Simulation summary

ordered In$_{0.5}$Ga$_{0.5}$Se (space group P-3m1, trigonal), two-dimensional crystal, 1 layer thick by HSE06@PBE -> calculated band gap 2.35 eV
HfSnS$_{2}$Te$_{2}$ (space group Pm, monoclinic), two-dimensional crystal, N = 2 layers by PBE+D3(BJ) -> calculated band gap 0.00 eV
CdI2-type HfS$_{2}$, two-dimensional crystal, N = 5 layers by HSE06@PBE -> calculated band gap 1.88 eV [measured: bulk HfS2 (1T octahedral layered, P-3m1): band gap = 1.96 eV]
Mg$_{2}$CdZn$_{3}$O$_{6}$(10-10) (space group P31m, trigonal), slab thickness = 14.9 Å by DFT-LDA -> calculated band gap 1.51 eV
Ta2NbVO10 (space group Pm) by r2SCAN meta-GGA -> calculated band gap 1.77 eV
Ga2AlP2Sb (space group P3m1) by PW91 -> calculated band gap 0.00 eV
ordered Al$_{0.75}$Ga$_{0.25}$P$_{0.875}$Sb$_{0.125}$ (space group Cm, monoclinic) by DFT-LDA -> calculated band gap 0.50 eV
Hf$_{2}$TiS$_{6}$ (space group C2/m, monoclinic), two-dimensional crystal, N = 2 layers by rev-vdW-DF2 -> calculated band gap 0.52 eV
PbCd$_{2}$Zn$_{3}$Se$_{6}$ (space group Cm, monoclinic) by GLLB-SC -> calculated band gap 2.21 eV
Cs$_{4}$SnTe$_{2}$S$_{2}$ (space group Cmm2, orthorhombic) by HSE06 hybrid DFT -> calculated band gap 2.46 eV
La$_{3}$Pb$_{7}$(010) (space group Cmmm, orthorhombic), slab thickness = 13.0 Å by PBE+rVV10L -> calculated band gap 0.00 eV
LuAl$_{3}$(0001) (space group P6$_{3}$/mmc, hexagonal), slab thickness = 6.9 Å by DFT-LDA -> calculated band gap 0.00 eV [measured: bulk LuAl3 (Pm-3m): band gap = 0 eV (a metal, no gap)]
InGaPAs (space group Cm) by DFT (PBEsol) -> calculated band gap 0.40 eV
CaLaAlO4 (space group I4mm), (100) surface, 3.7 Å film by HSE06@PBE -> calculated band gap 4.47 eV
wurtzite InP(11-20), slab thickness = 4.1 Å by HSE06@PBE -> calculated band gap 2.70 eV [measured: InP (P63mc): band gap = 1.42 eV (nanostructure, 300 K, photoluminescence)]
VTaC$_{2}$ (space group P-6, hexagonal) by DFT (PBEsol) -> calculated band gap 0.00 eV
In2AlAs2Sb (space group Imm2), (100) surface, 6.5 Å film by HSE06+D3(BJ) -> calculated band gap 0.90 eV
MgS(10-10) (space group P6$_{3}$mc, hexagonal), slab thickness = 10.5 Å by r2SCAN meta-GGA -> calculated band gap 0.76 eV
Rb2S (space group Pnma), (010) surface, 5.0 Å film by DFT (PBEsol) -> calculated band gap 1.29 eV
2H-SiC (space group P63mc), (10-10) surface, 5.4 Å film, hydrogen-capped by PBE+D3 -> calculated band gap 3.58 eV [measured: bulk SiC (2H, P63mc): band gap = 3.3 eV (298 K, indirect, approximate)]
ordered Zr$_{0.5}$Ti$_{0.5}$Se$_{0.5}$S$_{2.5}$ (space group Pm, monoclinic), two-dimensional crystal, 1 layer thick by r2SCAN meta-GGA -> calculated band gap 0.85 eV
ordered Ga$_{0.5}$Al$_{0.5}$P$_{0.75}$As$_{0.25}$(010) (space group Cm, monoclinic), slab thickness = 5.9 Å by DFT (PBE) -> calculated band gap 0.50 eV
thortveitite (Sc2Si2O7) (space group C2/m), (110) surface, 15.2 Å film by DFT (PBEsol) -> calculated band gap 4.07 eV
bridgmanite (MgSiO$_{3}$), (100)-oriented surface, slab thickness = 4.9 Å by DFT (PBE) -> calculated band gap 3.32 eV [measured: bulk MgSiO3 (enstatite, Pbca): band gap = 8.8 eV (300 K, normal-incidence specular reflectance)]
In$_{2}$GaP$_{3}$ (space group Cmc2$_{1}$, orthorhombic) by HSE06@PBE -> calculated band gap 1.53 eV
B4 MgO(11-20), slab thickness = 5.0 Å by HSE06@PBE -> calculated band gap 4.37 eV [measured: bulk MgO (rock-salt, Fm-3m): band gap = 8.0 eV (approximate value)]
ordered Sr$_{0.25}$Ca$_{0.75}$O(010) (space group C2/m, monoclinic), slab thickness = 5.2 Å by HSE06@PBE -> calculated band gap 2.78 eV
Ga3Al2AsSb4 (space group Imm2), (100) surface, 8.6 Å film by rSCAN -> calculated band gap 0.73 eV
GaAlB4As6 (space group Cm) by rev-vdW-DF2 -> calculated band gap 0.30 eV
BeZnO$_{2}$(110) (space group I-42d, tetragonal), slab thickness = 4.5 Å by DFT (PBEsol) -> calculated band gap 2.82 eV
Hf3S4Se2 (space group Cm) by r2SCAN meta-GGA -> calculated band gap 0.97 eV
ordered Sc$_{0.8}$Al$_{0.2}$N (space group Immm, orthorhombic) by DFT (PBE) -> calculated band gap 0.24 eV